ErCu(TeO3)2Cl (P21/c): theory against experiment

### Volume
| source | value | notes |
|---|---|---|
| r²SCAN+U | 16.33 Å³/atom | calculated |
| r2SCAN meta-GGA | 16.27 Å³/atom | calculated |
| lab | 16.42 Å³/atom | 293 K, diffraction |